First-principles data

Pt2GeO6 in No. 12; r2SCAN (remark: doubtful: it includes the strain energy of another functional's geometry); formation enthalpy: -1.0 eV atom⁻¹
Y2VAsO8 in No. 119; PBEsol; static dielectric constant: 11
ordered Sr1.5Ca0.5SO in No. 123; AM05; mean electronic dielectric constant ε∞: 4.584; mean long-wavelength refractive index: 2.141; birefringence (ne − no): -0.010
V6Mo3MnCr2 in No. 65, +1.2% uniaxial strain along [010]; HSE06; density of states within about 0.4 eV of the Fermi energy: 0.584 states/eV per atom
InRh2Si in No. 123; HSE06; density of states within about 0.2 eV of the Fermi energy: 0.208 states/eV per atom; average Fermi velocity: 7.833 10⁵ m/s
LiScPd2 in No. 123; PBEsol; compression modulus: 109 GPa
BaLaGa2O6 in No. 225; LDA; cell volume per atom: 12 Å3/atom
AlPOTeSe2 in No. 1; PBEsol; compression modulus: 22 GPa
ordered KBr0.5Cl0.5 in No. 65; r2SCAN (remark: without LO-TO splitting); highest optical phonon frequency at Γ: 160 cm^-1
2H-tungsten ditelluride in No. 194, +0.8% uniaxial strain along [0001]; vdW-DF-cx; cell volume per atom: 25 Å3/atom
Ni2In-type dicobalt germanide; HSE06; cell volume per atom: 11 Å3/atom
Zr8TaW in No. 2; LDA; computed Eg: 0.0 eV
KLi2Bi in No. 59; PBEsol; average electron effective mass: 0.10 m_e
CsNa2BiBr6 in R3; r²SCAN+D4 (remark: without LO-TO splitting); highest optical phonon frequency at Γ: 172 cm^-1
GdGaO3 (gadolinium orthogallate) in No. 161; PBEsol+U; net magnetic moment μ: 1.4 μ_B/atom
FeAs2O in No. 26, -1.2% uniaxial strain along [100]; r²SCAN+D3(BJ); longest O bond length in the first coordination shell: 1.920 Å; mean transverse strain ε_trans: 0.431 %
Si7C in No. 115, +0.5% biaxial strain in the (001) plane; PBEsol; density of states within about 0.2 eV of the Fermi energy: 0.057 states/eV per atom; strain energy per atom: 0.487 meV/atom; ⟨σ∥⟩ (tension positive): 0.940 GPa
Sb2O2Se in I4/mmm; N12 (remark: without LO-TO splitting); highest optical phonon frequency at Γ: 407 cm^-1
WPd3 in No. 139, at 5 GPa; r2SCAN; density of states within about 0.2 eV of the Fermi energy: 0.602 states/eV per atom; average Fermi velocity: 4.251 10⁵ m/s
RuRh2Al3 in No. 123; HSE06; formation enthalpy: -1.2 eV atom⁻¹
Si5Sn in No. 119; vdW-DF3-opt2; Voigt–Reuss–Hill shear modulus: 50.47 GPa; Hill-averaged Young's modulus: 124.5 GPa; elastic modulus C11: 153.0 GPa; elastic modulus C12: 28.41 GPa; elastic modulus C13: 52.08 GPa
MgZn2AsClI2 in No. 6; PBEsol; compression modulus: 24 GPa
baddeleyite-type hafnium oxide, -2% biaxial strain in the (010) plane; r2SCAN; computed direct gap Eg,dir: 4.814 eV; vs measured: unstrained HfO2 (monoclinic, P21/c): smallest direct gap = 5.61 eV (powder, 300 K, diffuse reflectance)
WTiSiGe3 in No. 38; PET-OMAD-S (machine-learned potential) (remark: without LO-TO splitting); highest optical phonon frequency at Γ: 284 cm^-1